First-principles data

PBE run on Al2LaGe2 (No. 164) finished: lattice parameter a = 4.339 Å, lattice constant c = 7.017 Å, calculated density = 4.907 g/cm^3, nearest-neighbor distance averaged over all atoms = 2.697 Å, smallest interatomic separation = 2.586 Å [experiment: a = 4.297, c = 7.013 Å (diffraction)]
r²SCAN run on MoSnCdO6 (No. 149), neutral hydrogen interstitial (H_i), calculated in a cell of 27 atoms finished: net μ_spin per cell = 1 μ_B, maximum spin magnetic moment on a single atom = 0.374 μ_B
PBE run on Al2InN3 (No. 8) finished: theoretical widest band gap in the vicinity of the Fermi level = 2.207 eV, theoretical HOMO-LUMO gap = 2.207 eV
PBEsol run on GeHfSiO6 (No. 3) finished: conduction-band effective mass = 0.64 m₀
PBEsol run on SiO2 (silica) (No. 5), neutral oxygen-site vacancy (VO) (site 4 of 5), calculated in a cell of 36 atoms finished: mean outward relaxation of the nearest neighbours around the defect = -0.277 Å, maximum atomic displacement in the host lattice = 0.314 Å
PBEsol run on NiPtGe2 (No. 11), (010)-oriented surface, d_slab = 5.4 Å finished: surface energy = 1.5 J m-2
PBE run on TaC (tantalum carbide) (No. 186), neutral tantalum-site vacancy (VTa) (site 1 of 3), 36-atom supercell, Ta-rich conditions (remark: doubtful: it includes the strain energy of another functional's geometry) finished: formation energy E_f = 4.2 eV
PBEsol+D3(BJ) run on BiSbS2I2 (No. 26), free-standing 2D crystal, number of layers: 2 finished: E_vac − E_CBM = 4.6 eV